DFT results

r2SCAN gives tetragonal MnGa₂ (P4/mmm) a calculated bandgap energy of 0.0 eV.
HSE06 gives monoclinic Nd₂TiVO₆ (C2/m) (remark: 4f levels left out) a calculated bandgap energy of 1.6 eV.
r2SCAN predicts that monoclinic Cs₂Ag₂HgAs₂ (C2/m) has a calculated bandgap energy of 1.9 eV.
HSE06 predicts that K3Fe2GaO6 (P21) has a calculated bandgap energy of 4.4 eV.
HSE06 gives KCaCl3F18 (P3) a calculated bandgap energy of 4.7 eV.
r2SCAN+U gives orthorhombic Sr₂Fe₂O₅ (Pbcm) a calculated bandgap energy of 2.3 eV. Measurements on Sr2Fe2O5 (Ima2) find a band gap of 2.0 eV (film, optical transmission edge).
r2SCAN+rVV10 gives tetragonal TaSe (I4/mmm) a calculated bandgap energy of 0.0 eV.
r2SCAN predicts that tetragonal ScAgC (I4mm) has a calculated bandgap energy of 0.0 eV.